Computed values

As measured, LiPb (Pm-3m) has a formation enthalpy of -61.2 kJ/mol (β-brass type, 298 K).
Task: estimate the r2SCAN result for β-LiPb (space group Pm-3m) (remark: doubtful: it includes the strain energy of another functional's geometry).
Answer: formation energy -0.33 eV/atom

Q: What does PBE give for In4BP5 (space group Cm)?
A: The formation energy is -0.09 eV/atom.

Q: What does PBE+D3(BJ) give for K3Cl2Br (space group Immm)?
A: The formation energy is -2.23 eV/atom.

Experimentally, TiN (Fm-3m) has a formation enthalpy of -338 kJ/mol (fcc).
Q: What does PBE give for rock-salt titanium nitride (space group Fm-3m)?
A: The formation energy is -1.75 eV/atom.

In experiments on NiZr (Cmcm), the formation enthalpy is -101 kJ/mol (298 K, direct synthesis calorimetry).
Task: estimate the r2SCAN result for B33 NiZr (remark: doubtful: it includes the strain energy of another functional's geometry).
Answer: formation energy -0.46 eV/atom

Q: What does PBE give for Si4GeSn3 (space group P2) (remark: doubtful: it includes the strain energy of another functional's geometry)?
A: The formation energy is 0.14 eV/atom.

Q: What does PBE give for ordered Ga0.6Al0.4Sb (space group R3m)?
A: The formation energy is -0.16 eV/atom.

Task: estimate the r2SCAN result for ordered CaHf0.25Zr0.75Te3 (space group P-1) (remark: doubtful: it includes the strain energy of another functional's geometry).
Answer: formation energy -1.29 eV/atom

Task: estimate the PET-OMAD-S+D3(BJ) (machine-learned potential) result for ordered Sn0.5Ge0.5Se2 (space group C2/m).
Answer: formation energy -0.26 eV/atom

Task: estimate the PBE result for Cu3AgO2 (space group R-3m).
Answer: formation energy -0.35 eV/atom

Task: estimate the PBEsol result for V2ZrSi6 (space group C222).
Answer: formation energy -0.55 eV/atom

Q: What does AM05 give for GaIn5As6 (space group Cm)?
A: The formation energy is -0.24 eV/atom.